DFT results

Within PBE, a two-dimensional crystal of GeBi₂Te₄ (+1% in-plane uniaxial strain perpendicular to the shortest lattice vector, other dimensions fixed) is found to have a mean distance to the nearest neighbour of 3.044 Å, a height between the outermost atoms of 11.30 Å, a shortest distance from Ge to its first shell of neighbours of 2.863 Å and a longest distance from Ge to its first shell of neighbours of 2.877 Å.
Within PBE, LaCr2BO6 (R32) is found to have a volume of 10.7 Å³ per atom.
Within PBE+U, monoclinic EuTiB₃ (P2₁/m) is found to have a lattice constant a of 5.486 Å, a lattice constant b of 3.143 Å, a lattice constant c of 7.444 Å and a β of the conventional cell of 106.4 °.
rhombohedral Ge₃Si (R3̄m) was studied in SevenNet-0 (machine-learned potential), where its volume equals 22.7 Å³ per atom.
Within r²SCAN+rVV10, rhombohedral Sb₂Te₂S (R3m) (remark: doubtful: it includes the strain energy of another functional's geometry) is found to have a formation energy of -0.15 eV per atom.
trigonal SrMn₂As₂ (P3̄m1) (biaxial ε∥ = +1.6%, (0001) plane) was studied in PBE, where its largest spin moment on one atom equals 3.656 μB, its energy relative to the unstrained cell equals 3.037 meV/atom and its mean in-plane stress, positive in tension equals 1.634 GPa. As measured, unstrained SrMn2As2 (trigonal CaAl2Si2-type, P-3m1) has an ordered moment of 3.6 μB (for Mn, neutron diffraction).
β-LiPb (Pm3̄m) was studied in PBE, where its volume equals 22.9 Å³ per atom. As measured, it has a volume of 21.84 Å³/atom (diffraction).
Within LDA, a sheet of Sn2HfTe4Se2 (on the lattice of Sn2GeTe4Se2) is found to have a work function of 5.46 eV.
Within PET-OMAD-S (machine-learned potential), rhombohedral Ru₄PbSi₃ (R3) is found to have a lowest optical phonon at the zone centre (negative if imaginary) of 106.3 cm⁻¹.
Rb₂AgInCl₆ double perovskite (Fm3̄m) (biaxial ε∥ = -1%, (001) plane) was studied in r2SCAN (remark: doubtful), where its hole mass (harmonic mean over directions) equals 0.663 m_e.
Within AM05, bismite (Bi₂O₃) (remark: doubtful) is found to have an electron effective mass of 0.95 electron masses.
monoclinic InScBN₃ (Cm) was studied in PET-OMAD-S+D3(BJ) (machine-learned potential), where its formation energy equals -0.73 eV per atom.
Within HSE06@PBE, rhombohedral BiSb₃Si₄O₁₄ (R3̄m) is found to have a theoretical band gap of 2.94 eV.
Within PBE, double perovskite Cs2AgInF6 (Fm-3m) is found to have a lowest optical phonon at the zone centre (negative if imaginary) of 59.39 cm⁻¹.
rhombohedral SiC (R3̄m) was studied in PBEsol, where its theoretical band gap equals 0.29 eV. In the lab, SiC (phase not stated) shows a band gap of 3.2 eV.
Within PBEsol, fluorite-type LuH2 (Fm-3m) (-3% biaxial strain in the (001) plane, other dimensions held) (remark: without LO-TO splitting) is found to have a highest zone-center phonon of 1284 cm⁻¹. Experiment gives unstrained LuH2 (Fm-3m) a highest zone-centre phonon of 1200 cm⁻¹ (powder, Raman spectroscopy).